Computed values

Formula & Space group & Case & experimental value & Method & Remark & Result \\
\hline
Y3GaN4 & R-3m & - & - & DFT-PBEsol & - & volume 13.0 Å³/atom \\
rock-salt KCl & - & - & volume 30.94 Å³/atom (diffraction) & SCAN & - & volume 30.7 Å³/atom \\
In2Ba & P4/nmm & uniaxially strained by -1.5% along [110] & - & PBE+D3 & - & volume 33.8 Å³/atom \\
Zn4GeS6 & Cc & - & - & HSE06@PBE & - & calculated smallest direct gap 2.342 eV \\
CdTe & P6422 & - & CdTe (F-43m): volume 34.01 Å³/atom (diffraction) & DFT (LDA) & - & volume 29.9 Å³/atom \\
MgCdSe2 & R3m & on the lattice of MgZnSe2 & - & MACE-MPA-0 (machine-learned potential) & without LO-TO splitting & highest zone-center phonon 310 cm-1 \\
Cr2MnO4 & F-43m & (001)-plane biaxial strain: -1% & unstrained Cr2MnO4 (Fd-3m): volume 10.72 Å³/atom (diffraction) & rigid-ion Morse (force field) & - & volume 10.9 Å³/atom \\
B20 MnSi & - & uniaxially strained by +1.2% along [110] & unstrained MnSi (cubic B20, P213): saturation moment per atom 0.2 μB (single crystal, SQUID magnetometry) & DFT (LDA) & - & magnetic moment 0.49 μB/atom \\